First-principles data

WMo3Te8 [Imm2], +2.4% uniaxial strain along [010], other dimensions held by rev-vdW-DF2 (remark: doubtful) => effective mass of electrons 0.49 m₀
cubic TiO2 [Fd-3m, No. 227], biaxially strained by +2.4% in the (001) plane, cell otherwise fixed by PBE+U => E_strained − E_unstrained 15.39 meV per atom, mean in-plane stress (negative in compression) 3.822 GPa
InBPAs [Pmm2] by DFT-PBEsol => cell volume per atom 18.7 A^3/atom
MgCu2-type BaPt2 by DFT-PBE => cell volume per atom 21.9 A^3/atom
rhombohedral KLuF4 [R-3m, No. 166] by DFT-PBEsol => c44 32.27 GPa, Poisson's ratio (Hill) 0.274, longitudinal sound speed in the polycrystalline material 4.381 km/s, transverse wave speed cT in a polycrystalline solid 2.446 km/s, elastic-constant Debye temperature TD 329.7 K
monoclinic ordered Ge0.5Si4.5C [Cm, No. 8], +3% (010) biaxial strain by DFT-PBEsol => cell volume per atom 17.1 A^3/atom
rhombohedral ordered InTe0.5Se0.5 [R3m, No. 160] by PBE+D3(BJ) => a-axis length 4.188 Å, unit-cell edge length c 25.42 Å, D_calc 5.628 g/cm3, mean nearest-neighbour distance 2.755 Å
WS2 [P63/mmc], +1.5% biaxial strain in the (0001) plane by PBE+D3(BJ) => lowest optical phonon frequency at Γ (imaginary shown as negative) 29.31 cm-1, average electronic part of the relative permittivity 11.79, static refractive index n(0) averaged over directions 3.433 [lab value: unstrained WS2 (3R, R3m): electronic permittivity 6.8 (along c, 77 K, derived from reflectance at 0.83 um, liquid-nitrogen temperature); unstrained WS2 (layered, uniaxial, P63/mmc): refractive index 2.44 (at 1550 nm, along c, spectroscopic ellipsometry)]
spinel CdGa2O4 [Fd-3m], -1% uniaxial strain along [110] by HSE06@PBE => calculated band gap 3.02 eV [lab value: unstrained CdGa2O4 (Fd-3m): band gap 3.5 eV (powder, diffuse reflectance)]
monoclinic TiW4 [C2/m, No. 12] by DFT-PBE => density of states N(E) averaged over approximately EF ± 0.2 eV 0.618 states/eV per atom
Mo4S4SeTe3 [P3m1], -1% biaxial strain in the (0001) plane by rev-vdW-DF2 => E_strained − E_unstrained 2.924 meV per atom, mean in-plane stress (negative in compression) -2.173 GPa
tetragonal Zr2GeSiO8 [I-4, No. 82] by HSE06@PBE => calculated Eg (direct) 6.371 eV
orthorhombic FePtPdNi [Pmmm, No. 47] by DFT (LDA) => magnetic moment 1.14 μB/atom
orthorhombic Zr2NbO6 [Immm, No. 71] by PW91 => density of states N(E) averaged over approximately EF ± 0.2 eV 0.631 states/eV per atom
monoclinic HfZr2CN2 [C2, No. 5], uniaxial strain ∥ [010]: +3.6% by DFT-PBE => first-shell N bond distance (max.) 2.403 Å, strain averaged over the two transverse directions -0.790 %
tetragonal ScAgZr2O6 [I-42m, No. 121] by DFT-PBEsol => D_calc 5.765 g/cm3, mean nearest-neighbour distance 2.147 Å, a-axis length 5.470 Å, unit-cell edge length c 8.303 Å, ⟨d⟩ from the Zr site to its 6 NNs 2.078 Å
trigonal Se by r²SCAN+D3(BJ) => calculated band gap 1.07 eV [lab value: band gap 1.86 eV]
orthorhombic BAlAsSb [Pmm2, No. 25] by MACE-MPA-0 (machine-learned potential) => ΔEf 0.10 eV atom⁻¹
GeSc2S2Te2 [I-4m2] by PW91 (remark: doubtful: it includes the strain energy of another functional's geometry) => ΔEf -0.99 eV atom⁻¹
Lu8CoGa3 [P63mc] by DFT-PBE => ΔEf -0.43 eV atom⁻¹
orthorhombic Ti2HfVSi8 [C222, No. 21] by PET-MAD-S 1.6 (machine-learned potential) => isotropic shear modulus μ (Hill approximation) 113.7 GPa, isotropic Young's modulus in the Voigt–Reuss–Hill (VRH) scheme 266.8 GPa, Poisson's ratio (Hill) 0.173, longitudinal sound speed in the polycrystalline material 7.287 km/s, transverse wave speed cT in a polycrystalline solid 4.582 km/s, elastic-constant Debye temperature TD 622.4 K
monoclinic PbSiCSn [Cm, No. 8], under 1 GPa pressure by DFT-PBEsol => cell length b 3.210 Å, mean nearest-neighbour distance 2.257 Å, min. C–1NN distance 1.859 Å, first-shell C bond distance (max.) 1.891 Å
rhombohedral GeBiSbTe4 [R3m, No. 160] by DFT (LDA) (remark: doubtful: it includes the strain energy of another functional's geometry) => ΔEf -0.01 eV atom⁻¹
hexagonal GdPt5 [P6/mmm, No. 191] by PET-OMat-S (machine-learned potential) => ΔEf -0.69 eV atom⁻¹